Calculated properties

## MgSnAs2 in R3m, (11-20) surface, 8.6 Å film
GGA-PBEsol results
surface energy γ: 0.5 J m-2

## (0001) D019 WCo$_3$ surface, 4.1 Å film
MACE-MPA-0 (machine-learned potential) results
surface energy γ: 2.5 J m-2

## TaWSe$_4$ in #187, Cl$_{Se}$ (next to 3 W), under +0.5% of biaxial strain in the (0001) plane, 1 in 16
PBE+D3(BJ) results
ΔE$_{sub}$: 0.5 eV

## Si$_2$CGe in #156, neutral Li$_{i}$, 32-atom cell, from the pure elements
GGA-PBE results
E$_{form}$: 0.8 eV

## Hf$_2$PtCu in #123
RPBE results
density of states within about 0.2 eV of the Fermi energy: 0.766 states/eV per atom

## stishovite (silica) in #136, (110)-oriented surface, 9.0 Å film
SevenNet-0 (machine-learned potential) results
surface energy γ: 1.2 J m-2
observed: SiO2 (amorphous): mean surface energy = 0.259 J/m² (296 K, surface in air, HF solution calorimetry)

## (11$\bar{2}$0) CsKPtCl$_3$Br$_3$ surface in #160, 15.0 Å film
r²SCAN+D3(BJ)-ATM results
VBM depth below vacuum: 7.0 eV

## ordered Sn$_{0.5}$Ge$_{0.5}$SSe in #12
r²SCAN+D3(BJ) results
formation enthalpy: -0.3 eV/atom

## ordered Hf$_{0.25}$Zr$_{0.75}$O$_2$ in #25, neutral V$_{O}$ (site 1 of 6), 24-atom cell
DFT-LDA results
average outward displacement of the defect's nearest neighbors: -0.055 angstrom
maximum atomic displacement in the host lattice: 0.142 angstrom

## ScFeGe in #157
GGA-PBEsol results
density of states within about 0.4 eV of the Fermi energy: 0.973 states/eV per atom
spin polarization P close to the Fermi level: -45.04 %
maximum site-projected spin moment: 1.930 μ_B
observed: ScFeGe (P-62m): ordered moment = 0.53 μB (for Fe, at 4 K, by neutron diffraction, on a single crystal)

## ordered MgSi$_{0.25}$Ge$_{0.75}$N$_2$ in #1
GGA-PBEsol results
remark: doubtful: it includes the strain energy of another functional's geometry
ΔE$_{mix}$ vs. Pna21 MgGeN$_2$ and Pna21 MgSiN$_2$: 3.451 meV per atom

## W2Mo2STe7 in Pm, neutral W vacancy (10-fold site), 24-atom cell
r²SCAN+rVV10 results
calculated HOMO-LUMO energy gap ΔE$_{HL}$: 0.000 eV